First-principles data

r²SCAN run on Ga₃Tc₂Zr₃B in P6₃/mcm, No. 193 finished: volume = 15.8 Å³ per atom
PBE run on WLi₂O₄ in Fd-3m, No. 227 finished: volume = 11.2 Å³ per atom [expt.: WLi2O4 (C2/c): volume 10.36 Å³/atom (diffraction)]
r2SCAN+rVV10 run on Yb2Pd2Cd in P4/mbm finished: volume = 21.3 Å³ per atom
BEEF-vdW run on Na3LiSc2O4F2 in P3m1 finished: volume = 11.7 Å³ per atom
r2SCAN+rVV10 run on Heusler SnTiPd₂ finished: volume = 16.3 Å³ per atom
r2SCAN+rVV10 run on ZrGaSe in Pnma, No. 62 finished: volume = 19.2 Å³ per atom
PBE run on WCaO₄ in I4₁/a, No. 88 finished: volume = 13.5 Å³ per atom [expt.: volume 13.02 Å³/atom (298 K, diffraction)]
PBEsol run on LaGeSi in I4₁md, No. 109 finished: volume = 22.1 Å³ per atom
HSE06+D3 run on defect chalcopyrite HgAl2Se4 in I-4 finished: volume = 24.6 Å³ per atom [expt.: volume 24.99 Å³/atom (diffraction)]
r²SCAN run on Al₃Pt₂Ir₄Zr in P4/mmm, No. 123 finished: volume = 14.5 Å³ per atom
r²SCAN run on ThPd3 in P63/mmc finished: volume = 18.6 Å³ per atom
r2SCAN+rVV10 run on orthorhombic perovskite PbCsCl₃ finished: volume = 34.6 Å³ per atom [expt.: PbCsCl3 (Pm-3m): volume 35.22 Å³/atom (diffraction)]